Calculated properties

At the PET-MAD-S 1.6 (machine-learned potential) level, CsICl6 [No. 148] shows a mean atomic volume of 32.1 Å3/atom. According to TPSS, Pd3Ti3GeSi2 [No. 44] has a mean atomic volume of 16.8 Å3/atom. At the GGA-PBEsol level, CV2 [No. 164] shows a mean atomic volume of 10.6 Å3/atom. In the lab, CV2 (Pbcn) shows a volume of 10.99 Å³/atom (diffraction). According to PET-OMat-S (machine-learned potential), Pd6NiBi [P4/mmm] (-1% uniaxial strain along [001]) has a mean atomic volume of 16.0 Å3/atom. According to r2SCAN0, Na2O [Fd-3m] (-1% biaxial strain in the (111) plane) has a mean atomic volume of 40.2 Å3/atom. In the lab, unstrained Na2O (Fm-3m) shows a volume of 14.25 Å³/atom (diffraction). According to CHGNet 0.3.0+D3(BJ) (machine-learned potential), PH3 [Ama2] has a mean atomic volume of 11.2 Å3/atom. At the GGA-PBEsol level, ScRhCoSi2 (scandium rhodium cobalt silicide) [No. 22] (remark: doubtful: it relaxed to a cell whose proportions differ from the given one's by over 8%) shows a mean atomic volume of 14.3 Å3/atom. According to PET-MAD-S 1.6+D3(BJ) (machine-learned potential), PoSbBr [P3m1] has a mean atomic volume of 33.1 Å3/atom. According to r²SCAN, Zr6WSb2 (zirconium tungsten antimonide) [No. 189] has a mean atomic volume of 22.2 Å3/atom. According to HSE06+D3(BJ), Zr2NbSnS8 (zirconium niobium tin sulfide) [No. 10] has a mean atomic volume of 20.6 Å3/atom. According to HSE06, Cs2AuBi [Cmcm] has a mean atomic volume of 45.4 Å3/atom. According to r2SCAN+rVV10, C8H6N2O2S4 [No. 2] (P = 3 GPa) has a mean atomic volume of 10.5 Å3/atom. In experiments on C8H6N2O2S4 (P-1) at ambient pressure, the volume is 12.81 Å³/atom (298 K, diffraction). At the PET-OMat-S (machine-learned potential) level, Y3GaSe2 (yttrium gallium selenide) [No. 71] shows a mean atomic volume of 24.7 Å3/atom. At the GGA-PBEsol level, Lu2OS2 [No. 14] (P = 10 GPa) shows a mean atomic volume of 16.3 Å3/atom. According to r²SCAN, intermetallic Cr2Mn [No. 12] ((010)-plane biaxial strain: +1.5%) has a mean atomic volume of 11.2 Å3/atom. According to SevenNet-l3i5 (machine-learned potential), α-AgGaO2 has a mean atomic volume of 12.6 Å3/atom. When AgGaO2 (Pna21) is measured, the volume is 13.59 Å³/atom (293 K, diffraction). At the r²SCAN level, BaAg2IrF8 [P2/m] shows a mean atomic volume of 15.4 Å3/atom. According to rVV10, C17H22B10 [P-1] (remark: doubtful) has a mean atomic volume of 9.0 Å3/atom. When it is measured, the volume is 9.63 Å³/atom (293 K, diffraction). According to r2SCAN+D3(BJ), C10H6Se2 [No. 2] has a mean atomic volume of 11.6 Å3/atom. When it is measured, the volume is 12.25 Å³/atom (298 K, diffraction). At the MACE-MPA-0+D3(BJ) (machine-learned potential) level, La4HF3Cl8 [No. 44] (P = 1 GPa) shows a mean atomic volume of 22.8 Å3/atom. At the r²SCAN level, Al8Ag2Ni2W3Ru [No. 69] shows a mean atomic volume of 14.3 Å3/atom. At the HSE06 level, TiCaGe2O7 [No. 5] ((001)-plane biaxial strain: +0.5%) shows a mean atomic volume of 12.5 Å3/atom. At the r²SCAN level, intermetallic Hf4PtPd [No. 123] ((001)-plane biaxial strain: +0.75%) shows a mean atomic volume of 19.2 Å3/atom. At the WC level, intermetallic Sr2NiAu [No. 194] shows a mean atomic volume of 30.6 Å3/atom. At the LDA level, Lu4P3Bi [No. 221] shows a mean atomic volume of 21.7 Å3/atom. At the BLYP level, intermetallic Mg2Au2Ga [No. 71] ((010)-plane biaxial strain: +2%) (remark: doubtful: it relaxed to a cell whose proportions differ from the given one's by over 8%) shows a mean atomic volume of 20.8 Å3/atom. According to r2SCAN+rVV10, Ba2Sc2O5 (barium scandium oxide) [No. 123] has a mean atomic volume of 15.6 Å3/atom. According to PET-OMAD-S (machine-learned potential), KNbS3 (potassium niobium sulfide) [No. 38] has a mean atomic volume of 23.0 Å3/atom. According to GGA-PBEsol, Cu2SiSe3 [No. 9] ((010)-plane biaxial strain: -1.6%) has a mean atomic volume of 20.0 Å3/atom. According to rev-vdW-DF2, Ge2Sn2TeSSe2 [No. 8] (P = 2 GPa) has a mean atomic volume of 24.4 Å3/atom. According to HSE06, Ga2Zn3CdAg2S8 [No. 1] has a mean atomic volume of 21.5 Å3/atom. At the SevenNet-l3i5 (machine-learned potential) level, Fe6NO [No. 148] shows a mean atomic volume of 10.0 Å3/atom.